According to HSE03, a two-dimensional (2D) nanosheet of HgGaTeI has a calculated widest gap near the Fermi level of 2.195 eV and a calculated gap between filled and empty levels of 2.195 eV.
According to DFT-r2SCAN, the point defect Ge_Si (site 1 of 3) in TiSi6C7 (Imm2) (3.33% Ge) (remark: doubtful: the cell isn't fully relaxed) has a calculated widest gap near the Fermi level of 1.500 eV and a calculated gap between filled and empty levels of 1.500 eV.
According to DFT-HSE06, ZnInAlTe4 (I-4) has a calculated widest gap near the Fermi level of 1.979 eV and a calculated gap between filled and empty levels of 1.979 eV.
According to DFT-r2SCAN, the point defect Ca_Na in ordered CsNa0.5Li0.5Te (P-4m2) (1 in 4) has a calculated widest gap near the Fermi level of 2.783 eV and a calculated gap between filled and empty levels of 0.000 eV.
According to DFT-r2SCAN, the point defect Ti_Lu in orthorhombic lanthanum lutetium oxide (1 in 8) has a calculated widest gap near the Fermi level of 2.861 eV and a calculated gap between filled and empty levels of 0.808 eV. Experimentally, undoped LaLuO3 (perovskite, Pnma) has an optical gap of 5.6 eV.
According to r2SCAN+D3(BJ), the point defect Se_Sb in ordered AlAs0.75Sb0.25 (I-42m) (1 in 4) has a calculated widest gap near the Fermi level of 1.431 eV and a calculated gap between filled and empty levels of 0.000 eV.
At the DFT-r2SCAN level, the point defect Mo_Al in chalcopyrite copper aluminum ditelluride (1 in 8) shows a calculated widest gap near the Fermi level of 0.321 eV and a calculated gap between filled and empty levels of 0.321 eV. Experiment gives undoped CuAlTe2 (I-42d) a band gap of 2.06 eV (approximate).
According to HSE12, the point defect Cs_Rb in Rb2PdCl4F2 (C2/m) (1 in 8) has a calculated widest gap near the Fermi level of 3.071 eV and a calculated gap between filled and empty levels of 3.071 eV.
According to vdW-DF, polonium dioxide (Fm-3m) has a calculated widest gap near the Fermi level of 1.551 eV and a calculated gap between filled and empty levels of 1.551 eV.
At the DFT-PBEsol level, the point defect Ga_Si in La3CuSiS7 (P63) (1 in 4) shows a calculated widest gap near the Fermi level of 1.675 eV and a calculated gap between filled and empty levels of 0.000 eV.
According to r2SCANh, In3Al2NP4 (Cm) has a calculated widest gap near the Fermi level of 1.363 eV and a calculated gap between filled and empty levels of 1.363 eV.
According to r2SCAN+D3(BJ), SrZrAs2O8 (C2/m) has a calculated widest gap near the Fermi level of 4.214 eV and a calculated gap between filled and empty levels of 4.214 eV.
At the HSE12s level, the neutral point defect O_i in calcium titanate (R-3) (40-atom cell) shows a calculated widest gap near the Fermi level of 5.460 eV and a calculated gap between filled and empty levels of 5.460 eV. As measured, undoped CaTiO3 (Pnma) has a band gap of 3.5 eV (powder).
According to DFT-HSE06, KAgF6 (R-3m) has a calculated widest gap near the Fermi level of 3.324 eV and a calculated gap between filled and empty levels of 3.324 eV.
At the DFT-HSE06 level, the point defect Au_Si in zincblende Si0.5Ge0.5 (6.25% Au) (remark: doubtful: a hybrid seldom loses a moment, so this one has probably kept a false state from its start) shows a calculated widest gap near the Fermi level of 0.320 eV, a calculated gap between filled and empty levels of 0.000 eV, a net spin moment of the cell of 0.000 μB and a largest spin moment on one atom of 0.000 μB. Experimentally, Si0.5Ge0.5 (alloy, amorphous) has an optical gap of 1.43 eV (film, hydrogenated a-Si,Ge:H, about 50 at.% Ge, magnetron sputtered, Tauc plot).
According to DFT-HSE06, ordered Ba0.75Ca0.25F2 (I4/mmm) has a calculated widest gap near the Fermi level of 8.532 eV and a calculated gap between filled and empty levels of 8.532 eV.
According to DFT-r2SCAN, the point defect P_Se in Cd2HgS2Se (Imm2) (1 in 5) (remark: doubtful: the moment doesn't fit the electron count, so bands are partly filled on this k-mesh) has a calculated widest gap near the Fermi level of 0.516 eV and a calculated gap between filled and empty levels of 0.000 eV.
At the optB88-vdW level, the point defect S_Te in Sb2Se2Te (R-3m) (1 in 7) shows a calculated widest gap near the Fermi level of 0.336 eV and a calculated gap between filled and empty levels of 0.336 eV.
According to DFT-HSE06, the neutral point defect Ac_i in LiAcSbH (P3m1) (32-atom cell) has a calculated widest gap near the Fermi level of 0.759 eV and a calculated gap between filled and empty levels of 0.000 eV.
According to HISS, Na2PbCdCl6 (R3) has a calculated widest gap near the Fermi level of 4.999 eV and a calculated gap between filled and empty levels of 4.999 eV.
According to RS-DDH, the neutral point defect N_i in ordered In0.125Ga0.75Al0.125N (F-43m) (32-atom cell) has a calculated widest gap near the Fermi level of 1.863 eV, a calculated gap between filled and empty levels of 1.863 eV, a net spin moment of the cell of 1 μB and a largest spin moment on one atom of 0.469 μB.
At the DFT-HSE06 level, the neutral point defect H_i in BaIrSbO6 (P312) (27-atom cell) shows a calculated widest gap near the Fermi level of 1.356 eV, a calculated gap between filled and empty levels of 1.038 eV, a net spin moment of the cell of 5 μB and a largest spin moment on one atom of 1.220 μB.
According to DFT-HSE06, the neutral point defect v_Se in a sheet of nickel diselenide (36-atom cell) has a calculated widest gap near the Fermi level of 0.461 eV and a calculated gap between filled and empty levels of 0.461 eV.
At the r2SCAN+rVV10 level, a neutral F vacancy (8-fold site) in CsLaPbF6 (P3) (27-atom cell) shows a calculated widest gap near the Fermi level of 3.736 eV and a calculated gap between filled and empty levels of 0.932 eV.
According to evGW@r2SCAN, H6AlO4I (C2/c) has a calculated widest gap near the Fermi level of 7.749 eV and a calculated gap between filled and empty levels of 7.749 eV.
According to DFT-HSE06, CdZn5S4Se2 (Pm) has a calculated widest gap near the Fermi level of 2.637 eV and a calculated gap between filled and empty levels of 2.637 eV.
According to DFT-HSE06, Mg4CdZnS6 (P2/m) has a calculated widest gap near the Fermi level of 2.469 eV and a calculated gap between filled and empty levels of 2.469 eV.
According to DFT-HSE06, the point defect Pb_Ti in tetragonal STO (1 in 8) has a calculated widest gap near the Fermi level of 3.504 eV and a calculated gap between filled and empty levels of 3.504 eV. Experiment gives undoped SrTiO3 (perovskite, I4/mcm) a band gap of 3.26 eV (single crystal, 3 K, optical absorption).
At the r2SCAN+D3(BJ)-ATM level, natisite-type Na2TiGeO5 shows a calculated widest gap near the Fermi level of 3.885 eV and a calculated gap between filled and empty levels of 3.885 eV.
At the optPBE-vdW level, the neutral point defect F_i in ScMnF5 (C2/c) (28-atom cell) shows a calculated widest gap near the Fermi level of 1.952 eV and a calculated gap between filled and empty levels of 0.000 eV.
According to CAM-B3LYP, barium disilicide (P4332) (remark: doubtful) has a calculated widest gap near the Fermi level of 2.763 eV and a calculated gap between filled and empty levels of 2.763 eV. Measurements on BaSi2 (phase not stated) find a band gap of 1.3 eV (approximate value).
According to r2SCAN+rVV10, the neutral point defect F_i in RaB2PbO6 (R-3) (30-atom cell) has a calculated widest gap near the Fermi level of 2.526 eV and a calculated gap between filled and empty levels of 0.000 eV.